DFT results

Formula & Symmetry & Case & Functional & Remark & Result & measured \\
\hline
Ge5 Si3 & Cm & +1% biaxial strain parallel to (001) & Tersoff (force field) & - & energy relative to the unstrained structure 2.330 meV atom⁻¹; average in-plane normal stress (+ tensile, − compressive) 1.705 GPa & - \\
WMoO$_{6}$ (tungsten molybdenum oxide) & Imma & - & DFT (LDA) & - & atomic volume 13.5 Å³/atom & - \\
Cd2 S1 Te1 & P4/mmm & - & CHGNet 0.3.0 (machine-learned potential) & - & atomic volume 25.5 Å³/atom & - \\
SnGe (tin germanide) & P6$_{3}$mc & - & revTPSS & - & D(E$_{F}$) 0.021 states/eV per atom; total energy with respect to the C2/m structure 18.77 meV atom⁻¹ & - \\
MgCdZn$_{2}$O$_{4}$ (magnesium cadmium zinc oxide) & P1 & ordered P1 structure with 73% unlike-atom pairs & PBE+D3(BJ) & doubtful: it includes the strain energy of another functional's geometry & ΔH$_{f}$ -1.62 eV atom⁻¹ & - \\
CuLaTe$_{2}$ (copper lanthanum telluride) & R$\bar{3}$m & - & DFT (r2SCAN) & - & ΔH$_{f}$ -0.95 eV atom⁻¹ & - \\
As3 S1 Se2 & P$\bar{3}$m1 & at 10 GPa & DFT (LDA) & - & DOS near E$_{F}$ (about ±0.2 eV) 0.454 states/eV per atom & - \\
δ′-Ti2N & I41/amd & - & DFT (LDA) & - & atomic volume 12.1 Å³/atom & volume 12.58 Å³/atom (diffraction) \\
TiSi & Cmmm & +2.25% shear strain between [010] and [001] & DFT (LDA) & - & DOS near E$_{F}$ (about ±0.2 eV) 0.533 states/eV per atom; mean Fermi speed 4.518 10⁵ m/s; energy relative to the unstrained structure 0.035 meV atom⁻¹; shear component of the stress tensor 0.135 GPa & - \\
cubic CsSnBr$_{3}$ & - & -1.2% biaxial strain parallel to (111) & DFT (PBEsol) & - & energy relative to the unstrained structure 0.804 meV atom⁻¹; average in-plane normal stress (+ tensile, − compressive) -0.282 GPa & - \\
Ge1 Si1 V6 & Pm$\bar{3}$ & - & DFT (PBE) & - & DOS near E$_{F}$ (about ±0.2 eV) 1.419 states/eV per atom & - \\
Sr$_{4}$Ni$_{6}$MoO$_{16}$ (strontium nickel molybdenum oxide) & Fmm2 & - & PBE+U & - & ΔH$_{f}$ -1.77 eV atom⁻¹ & - \\
WMoCo6 & P-6m2 & - & RPBE & - & total magnetic moment per atom 0.20 μB per atom & - \\
Ta$_{3}$VO$_{10}$ (tantalum vanadium oxide) & Pm & - & DFT (r2SCAN) & - & ΔH$_{f}$ -2.93 eV atom⁻¹ & - \\
Hf$_{2}$Ag intermetallic & I4/mmm & - & PET-MAD-S 1.6 (machine-learned potential) & - & atomic volume 20.4 Å³/atom & - \\
Bi1 Cr1 Mn1 P1 & P3m1 & - & DFT (PBEsol) & - & total magnetic moment per atom 1.20 μB per atom & - \\
YTe (yttrium telluride) & P$\bar{6}$m2 & with the lattice vectors of ZrTe & DFT (PBE) & - & DOS near E$_{F}$ (about ±0.2 eV) 1.223 states/eV per atom; mean Fermi speed 2.850 10⁵ m/s & - \\
ZnZrO$_{3}$ (zinc zirconium oxide) & R3c & - & MACE-MPA-0+D3(BJ) (machine-learned potential) & - & ΔH$_{f}$ -2.70 eV atom⁻¹ & - \\
AuAg$_{3}$ intermetallic & Pmmn & uniaxial [010] strain of +1.2% & EAM (force field) & - & energy relative to the unstrained structure 0.992 meV atom⁻¹; σ$_{uniaxial}$ (tensile > 0) 1.554 GPa & - \\
MoAg & Cmmm & -1.2% biaxial strain in the (010) plane & PW91 & doubtful: it relaxed to a cell whose proportions differ from the given one's by over 8% & DOS near E$_{F}$ (about ±0.2 eV) 0.739 states/eV per atom; mean Fermi speed 5.304 10⁵ m/s; energy relative to the unstrained structure 2.793 meV atom⁻¹; average in-plane normal stress (+ tensile, − compressive) -2.284 GPa & - \\
Ge1 O8 Si1 Sn2 & Cmm2 & +3% biaxial strain parallel to (010) & DFT (PBE) & - & lowest optical phonon frequency at Γ (imaginary shown as negative) 73.89 cm-1 & - \\
NaCu$_{3}$O$_{2}$ (sodium copper oxide) & R$\bar{3}$m & - & DFT (PBEsol) & - & calculated band gap E$_{g}$ 1.28 eV & - \\
BiAlO$_{3}$ (bismuth aluminum oxide) & I4/mcm & - & DFT (PBE) & - & ΔH$_{f}$ -2.01 eV atom⁻¹ & - \\
Ta$_{2}$TiCo$_{9}$ intermetallic & P$\bar{3}$m1 & uniaxial [0001] strain of +1.2% & EAM (force field) & - & energy relative to the unstrained structure 1.457 meV atom⁻¹; σ$_{uniaxial}$ (tensile > 0) 3.135 GPa & - \\
C2 Si9 Sn1 & P3 & -2% biaxial strain parallel to (0001) & DFT (PBE) & - & conduction-band effective mass 0.32 m0 & - \\
Mg2AsCl & P3m1 & - & GW (G0W0@LDA) & - & calculated band gap E$_{g}$ 1.97 eV & - \\
SrCu2Sb2 & P-3m1 & - & DFT (PBEsol) & - & DOS near E$_{F}$ (about ±0.2 eV) 0.445 states/eV per atom; Drude plasma energy ħω_p averaged over directions 4.032 eV; intraband plasma frequency ω$_{p}$ (E ∥ ab) 4.149 eV; Drude plasma energy ħω_p along the c axis 3.787 eV; ρ$_{0λ}$ averaged over transport directions 18.42 10⁻¹⁶ Ω m²; ρ$_{0λ}$ within the basal plane 17.13 10⁻¹⁶ Ω m² & - \\
AuZn intermetallic & Pm$\bar{3}$m & with the lattice vectors of CuZn & WC & - & DOS near E$_{F}$ (about ±0.2 eV) 0.205 states/eV per atom; mean Fermi speed 15.14 10⁵ m/s & - \\
AgInSTe & I212121 & -1.5% uniaxial strain along [010] & PET-MAD-S 1.6 (machine-learned potential) & - & atomic volume 28.8 Å³/atom & - \\
Ge1 Ni4 Pt4 Si7 & Pm & -1.2% biaxial strain parallel to (001) & DFT (PBE) & - & longest Ge bond length in the first coordination shell 2.695 Å; (001) out-of-plane strain 0.911 % & - \\
Se & P3$_{1}$21 & - & r2SCAN+D3(BJ) & - & atomic volume 26.6 Å³/atom & volume 26.10 Å³/atom (diffraction) \\
Ge2Si & C2/m & at 8 GPa & DFT (LDA) & - & atomic volume 19.3 Å³/atom & - \\